At the SCAN level, PtK2C2 [P-3m1] (sheared by +5.4% between the [11-20] and [1-100] axes) (remark: doubtful) shows a mean electron effective mass of 0.22 m_e.
According to HSE06@PBE, a 2D sheet of ZrPI (ε_biax = +1% in plane) has a theoretical smallest direct gap of 2.855 eV.
According to GGA-PBE, ScIn2AlO6 [R3] (-1% uniaxial strain along [0001]) (remark: doubtful) has a hole mass (harmonic mean over directions) of 2.859 m_e.
According to GGA-PBEsol, a 2D sheet of Ga3As3H2 (lattice parameters set to Ga3P3H2 values) (remark: doubtful) has an ionization energy of 3.14 eV.
At the HSE06@PBE level, α-GaAsO4 ((0001) in-plane biaxial strain of -1%) shows a theoretical band gap of 4.93 eV.
According to GGA-PBE, rock-salt SrSe [Fm-3m] has a volume of 31.4 Å³/atom. In experiments on it, the volume is 30.23 Å³/atom (diffraction).
According to GGA-PBE, ordered W0.5Mo0.5 [Cmmm] has a lattice constant a of 3.172 Å, a lattice constant b of 4.492 Å, a lattice constant c of 13.45 Å, a density of 14.54 g/cm³, a mean distance to the nearest neighbour of 2.741 Å and a shortest distance from Mo to its first shell of neighbours of 2.736 Å.
According to GGA-PBE, Nb2Ta2CN3 [P-6m2] (+1.6% (0001) biaxial strain, out-of-plane dimension fixed) has a mean distance to the nearest neighbour of 2.230 Å, a shortest distance from Ta to its first shell of neighbours of 2.203 Å and a longest distance from Ta to its first shell of neighbours of 2.299 Å.
At the vdW-DF-cx level, PbZnO2 [P4mm] (-0.8% uniaxial deformation along [110]) (remark: doubtful: it relaxed to a cell whose proportions differ from the given one's by over 8%) shows a theoretical smallest direct gap of 1.927 eV.
According to GGA-PBEsol, CdHgS2 [R3m] has a density of 6.217 g/cm³, a mean distance to the nearest neighbour of 2.536 Å, a lattice constant a of 4.149 Å, a lattice constant c of 40.55 Å and a mean distance from the Hg site to its 4 nearest neighbours of 2.546 Å.
According to GGA-PBEsol, a 2D sheet of SnTaS4 (ε_biax = +2% in plane) has a density of states within about 0.2 eV of the Fermi level of 0.420 states/eV per atom, an energy relative to the unstrained cell of 7.580 meV/atom and a mean in-plane stress, positive in tension of 1.510 N/m.
At the GGA-PBE level, RuCo2Si6 [P-3m1] (remark: doubtful: it includes the strain energy of another functional's geometry) shows a formation energy of -0.38 eV/atom.
At the DFT-LDA level, hexagonal diamond Si [P6_3/mmc] shows an energy relative to the I-43m structure of -90.14 meV/atom.
At the r2SCAN meta-GGA level, 2H-Ag shows a density of states within about 0.2 eV of the Fermi level of 0.271 states/eV per atom and a mean Fermi velocity of 13.59 10⁵ m/s.
At the PBE+U level, TiSnSi2O8 [Immm] shows a hole mass (harmonic mean over directions) of 1.606 m_e.
At the GGA-PBEsol level, RuMoWTa [F-43m] shows a theoretical band gap of 0.00 eV.
At the r2SCAN meta-GGA level, In2Ca2O5 [Ima2] ((001) in-plane biaxial strain of -1%) (remark: doubtful) shows a hole mass (harmonic mean over directions) of 0.927 m_e.
According to DFT-LDA, NiIrGeSi [Pmc2_1] (+2.4% uniaxial deformation along [001]) (remark: doubtful) has an energy relative to the unstrained cell of 4.676 meV/atom.
According to r2SCAN meta-GGA, ordered In0.4Al0.6P0.4As0.6 [R3m] has a hole mass (harmonic mean over directions) of 0.275 m_e.
According to GGA-PBE, Zn2InAl3O8 [Cm] (remark: doubtful) has a hole mass (harmonic mean over directions) of 2.043 m_e.
At the GGA-PBEsol level, Mo2W2Nb [Fmm2] shows a longest distance from W to its first shell of neighbours of 3.212 Å.
At the SevenNet-l3i5 (machine-learned potential) level, Co3Ru3MoTa [Pm] shows a formation energy of -0.13 eV/atom.
According to PBE+SOC, LaF3 [P-3m1] (at 12 gigapascals) has a theoretical smallest direct gap of 6.819 eV. Experimentally, LaF3 (P-3c1) at ambient pressure has a band gap of 9.7 eV.
According to WC, In2Sc2YN5 [R3m] ((0001) in-plane biaxial strain of +1.5%) has a hole mass (harmonic mean over directions) of 0.574 m_e.